Calculated properties

With HSE, we obtain for orthorhombic ZrAsS (100) (Immm, orthorhombic) (d_slab = 5.4 Å) a WF of 3.45 eV. Calculations on a tantalum dopant on a tin site in ilmenite-type zinc metastannate (R-3, rhombohedral) (sublattice concentration 1/8) with r²SCAN+rVV10 yield a calculated width of the largest electronic gap close to EF of 2.262 eV and a calculated HOMO-LUMO gap of 0.000 eV. In experiments on undoped ZnSnO3 (R-3), the band gap is 3.7 eV (powder, optical absorption). Calculations on a nanosheet of rhombohedral VMn3Te8 (R-3m, rhombohedral) (1 layer thick) with PBEsol+DMFT yield a max. long-lived d moment (PM state) of 3.186 Bohr magnetons and a largest instantaneous d-shell magnetic moment of 3.401 Bohr magnetons. Calculations on monoclinic Pd8Cu2In (001) (C2/m, monoclinic) (d_slab = 11.8 Å) with r²SCAN+rVV10 yield a mean density of states in a window of roughly ±0.2 eV centred on EF of 0.829 states/eV per atom.